Simulation summary

fluorite-type nickel disilicide, -3% uniaxial strain along [001]
functional: PET-OMAD-S (machine-learned potential)
remark: without LO-TO splitting
highest phonon wavenumber at q = 0 (without LO–TO splitting): 355 cm⁻¹

BaSnNb2O6 [P4/mmm], -3% biaxial strain in the (001) plane
functional: GGA-PBEsol
lattice constant a: 3.933 angstrom
c: 8.253 angstrom
density: 6.997 g cm⁻³
⟨dNN⟩: 2.149 angstrom
shortest Sn–neighbor distance in the first coordination shell: 2.781 angstrom
d_max from Sn to its first coordination shell: 2.836 angstrom

GeScInTe4 [R3m]
functional: LDA
calculated band gap: 0.00 eV

chromium nitride (CrN) [I4/mmm], +2.4% biaxial strain in the (001) plane
functional: LDA
remark: doubtful: the average over energy may be far from the value at the Fermi level itself, and can even change the other way
electronic DOS in a window of about ±0.4 eV centered on the Fermi energy: 0.783 states/eV per atom

PbHgSe2 [P-4m2]
functional: GGA-PBEsol
E_form: -0.19 eV per atom

BST50 (BaSrTi2O6) [Imm2]
functional: GGA-PBEsol
average volume per atom: 12.3 Å^3/atom

LaScSi2O7 [C2]
functional: SevenNet-l3i5 (machine-learned potential)
average volume per atom: 13.1 Å^3/atom

SrBaZr2O6 [P4/mmm]
functional: GGA-PBEsol
electron band mass: 0.49 m0

Y2TaNbO8 [P2]
functional: RPBE
direction-averaged hole mass mh (harmonic mean): 1.880 m0

MgFeTe2 [P-4m2]
functional: r²SCAN
remark: not the ground state; doubtful: it includes the strain energy of another functional's geometry
E_form: -0.43 eV per atom

Cd3In [Immm], +0.8% uniaxial strain along [100]
functional: GGA-PBEsol
calculated band gap: 0.00 eV

orthorhombic niobium oxyphosphate, +2% uniaxial strain along [100]
functional: PET-OMat-S+D3(BJ) (machine-learned potential)
strain-induced change in total energy: 3.058 meV/atom
tension-positive uniaxial stress: 3.305 GPa

MgZn2O3 [F222]
functional: GGA-PBE
calculated band gap: 1.39 eV
lab value: MgZn2O3 (alloy, P63mc): band gap 3.99 eV (film, optical transmission)

LaNiSi [I41md], -4.5% biaxial strain in the (001) plane
functional: GGA-PBEsol
average volume per atom: 19.0 Å^3/atom

MgZnTe2 [Cm]
functional: HSE06@PBE
calculated direct gap Eg,dir: 2.558 eV

TaBi2VO10 [Amm2]
functional: CHGNet 0.3.0 (machine-learned potential)
average volume per atom: 18.2 Å^3/atom

NaLiCoF4 [P4122]
functional: r²SCAN
maximum site-projected spin moment: 2.760 μ_B

ceria (cerium dioxide), +1% biaxial strain in the (001) plane
functional: PET-OMat-S+D3(BJ) (machine-learned potential)
strain-induced change in total energy: 3.110 meV/atom
mean in-plane stress σ∥ (positive = tensile): 3.717 GPa

KNaAl2Te4 [I422], +1.5% uniaxial strain along [001]
functional: PET-OMAD-S (machine-learned potential)
remark: without LO-TO splitting
highest phonon wavenumber at q = 0 (without LO–TO splitting): 328 cm⁻¹

NaCuH2O2 [C2]
functional: r²SCAN
calculated band gap: 2.27 eV

TaNbWC3 [P3m1], -2.25% uniaxial strain along [0001], other dimensions held
functional: GGA-PBEsol
electronic DOS in a window of about ±0.2 eV centered on the Fermi energy: 0.370 states/eV per atom
strain-induced change in total energy: 10.44 meV/atom
tension-positive uniaxial stress: -13.43 GPa

Au6SbAsO8 [P23]
functional: MACE-MPA-0 (machine-learned potential)
average volume per atom: 15.5 Å^3/atom

dhcp palladium
functional: MEAM (force field)
lowest optical phonon frequency at Γ (imaginary shown as negative): 62.03 cm⁻¹

hexagonal La2O3 [P-3m1]
functional: GGA-PBE
remark: doubtful
direction-averaged hole mass mh (harmonic mean): 2.105 m0

Sr3NiRhO6 [R-3c]
functional: PBE+U
lattice constant a: 9.674 angstrom
c: 11.17 angstrom
lab value: a = 9.595, c = 11.062 Å (powder X-ray diffraction)

MgSnO2 [P4mm]
functional: MACE-MPA-0+D3(BJ) (machine-learned potential)
average volume per atom: 17.1 Å^3/atom

RbVCrO6 [Imma], at 4 GPa
functional: PET-OMat-S (machine-learned potential)
average volume per atom: 13.1 Å^3/atom

Ti2AuCuSi4 [P-4m2], at 10 GPa
functional: r²SCAN
electronic DOS in a window of about ±0.2 eV centered on the Fermi energy: 0.414 states/eV per atom

GeBiSbTe4 [R3m]
functional: LDA
remark: without LO-TO splitting
highest phonon wavenumber at q = 0 (without LO–TO splitting): 177 cm⁻¹

Mo4Te7S [Cm], -1.5% biaxial strain in the (001) plane
functional: HSE06@PBE
calculated direct gap Eg,dir: 1.219 eV

InGaSe2 [R3m]
functional: r²SCAN+D4
remark: doubtful: it includes the strain energy of another functional's geometry
E_form: -0.64 eV per atom

PbTa3C2Ge2 [Cmm2]
functional: MS2
electronic DOS in a window of about ±0.2 eV centered on the Fermi energy: 0.597 states/eV per atom